Calculated properties

Ta5Nb3C8 [R-3m], N substituting for C (site 1 of 4), 4.17% N by DFT-PBEsol -> density of states within about 0.4 eV of the Fermi level 0.331 states/eV per atom
Co1 Ir8 (110) [I4/mmm], thickness t = 11.4 Å by DFT-r2SCAN -> surface energy 3.06 J/m2
Al3 In1 P3 Sb1 [Pm] by DFT-r2SCAN -> hole mass (harmonic mean over directions) 0.260 m_e, shear modulus (Hill average) 40.63 GPa, Young's modulus (Hill average) 102.9 GPa, Poisson's ratio (Hill average) 0.266, Vickers hardness (empirical estimate) 6.136 GPa, longitudinal speed of sound in a polycrystal 5.964 km/s
Bi4 In5 Sn2 [P2/m], neutral In vacancy (site 3 of 3), 33-atom supercell, referenced to the pure elements by DFT-PBEsol -> formation energy 0.26 eV
Pb3 S1 Se1 Te1 [P2_1/m] by DFT-HSE06 -> volume 35.5 Å³/atom
Ac2 Mn1 O2 Se2 [P-1], neutral Ac vacancy, 28 atoms/cell by SCAN -> computed widest gap near the Fermi level 0.688 eV, computed gap between filled and empty levels 0.688 eV
Ca2Ga2Al5 [P4/mmm], neutral Ga-on-Al antisite (10-fold site), 36-atom cell, from the pure elements by rev-vdW-DF2 (remark: doubtful: it includes the strain energy of another functional's geometry) -> formation energy -0.07 eV
Cd4PbSn3S8 [Pmm2] by DFT-HSE06 (remark: doubtful: it includes the strain energy of another functional's geometry) -> energy of mixing from Pb5Sn3S8 and Cd5Sn3S8 in the Pmm2 structure -4.684 meV/atom
Ti4CoZn3 [P4/mmm], (110) surface, 4.3 Å film by DFT-PBEsol -> surface energy 1.94 J/m2
Se7 Ta1 Te1 W3 [P3m1] by rev-vdW-DF2 -> density of states within about 0.4 eV of the Fermi level 0.265 states/eV per atom
Bi2 Pd1 [Fm-3m] by r2SCAN+SOC -> volume 26.5 Å³/atom [observed: Bi2 Pd1 (I4/mmm): volume 24.46 Å³/atom (diffraction)]
La3TiAl2O9 [Cmmm], neutral O vacancy (site 3 of 4), 30-atom cell by DFT-r2SCAN -> mean outward shift of the defect site's first shell of neighbours 0.045 Å, largest shift of a host atom 0.149 Å
Fe1 O6 Ra2 Ta1 [Fm-3m], neutral Ra vacancy, 40-atom supercell, referenced to the pure elements by r2SCAN+rVV10 (remark: not the ground state) -> formation energy 9.25 eV
MgAgZn2 [I-4m2] by r2SCAN+D3(BJ) -> density of states within about 0.2 eV of the Fermi level 0.221 states/eV per atom, mean Fermi velocity 11.74 10⁵ m/s
Cl5 Cs2 Ni1 [I4mm] by DFT-HSE06 -> shear modulus (Hill average) 4.94 GPa, Young's modulus (Hill average) 12.65 GPa, elastic constant C11 14.94 GPa, elastic constant C12 5.79 GPa, elastic constant C13 7.39 GPa, elastic constant C33 15.74 GPa
Pb6 S2 Se1 Te3 [C2/m], neutral antisite Pb on the S sublattice, 36 atoms/cell by DFT-r2SCAN -> mean outward shift of the defect site's first shell of neighbours 0.132 Å, largest shift of a host atom 0.194 Å
Co1 Mo1 Ta1 Ti1 [F-43m] by DFT-r2SCAN (remark: doubtful) -> density of states within about 0.2 eV of the Fermi level 0.499 states/eV per atom
C8 Ta5 V1 W2 [Cm], neutral Ta vacancy (site 1 of 5), 48-atom supercell, referenced to the pure elements by DFT-r2SCAN -> formation energy 3.66 eV
CsLuTe2 [P63/mmc] by DFT-HSE06 -> lattice constant a 4.474 Å, lattice constant c 17.72 Å, density 6.085 g/cm³, mean distance to the nearest neighbour 3.250 Å, shortest distance between two atoms 3.070 Å
Fe1 Ni2 Pt1 (100) [I4/mmm], thickness t = 3.6 Å by DFT-r2SCAN -> magnetic moment 1.34 μB/atom
Ge6 Se3 Sn1 Te4 [Cm], neutral H at an interstitial site, 56-atom supercell, referenced to the pure elements by DFT-r2SCAN -> formation energy 1.08 eV
Ag4 Se4 Ti1 [I-42m], substitutional vanadium on the Ti site, substitution level 1/4 by r2SCAN+D3(BJ) -> net spin moment of the cell 1 μB, largest spin moment on one atom 1.161 μB
Al3 Cu1 Si2 Zr3 [P31m], substitutional In on the Al site, substitution level 1/9 by DFT-HSE06 -> substitution energy 1.02 eV
Ni1 O3 Sr1 (10-10) [P6_3mc], thickness t = 9.3 Å by DFT-r2SCAN -> surface energy 0.72 J/m2
Lu6 Si1 Zn5 [Cmmm] by DFT-r2SCAN -> formation energy -0.43 eV/atom
rock salt MgSe [Fm-3m] by LAK (remark: doubtful) -> electron effective mass 0.30 m_e
Se1 V3 [Pm-3n] by DFT-HSE06 -> computed band gap 0.00 eV
Ca2 Fe1 La1 O6 [R-3], substitutional Co on the Fe site, substitution level 1/4 by DFT-r2SCAN (remark: not the ground state) -> net spin moment of the cell 11 μB, largest spin moment on one atom 2.559 μB
C1 N1 Nb1 Ti1 [C2/m] by MACE-MPA-0 (machine-learned potential) -> lowest optical phonon at the zone centre (negative if imaginary) 127.8 cm⁻¹
YBr3 [R-3], sheet, 1 layer by r2SCAN+D3(BJ) -> mean distance to the nearest neighbour 2.799 Å, height between the outermost atoms 3.197 Å, lattice constant a 7.116 Å
MgCdZnSe3 [Imm2], Al substituting for Zn, 1 in 5 by DFT-PBEsol -> substitution energy 0.69 eV
Cd2 I1 P3 (010) [C2/c], thickness t = 9.3 Å by HSEsol -> ionization potential 4.85 eV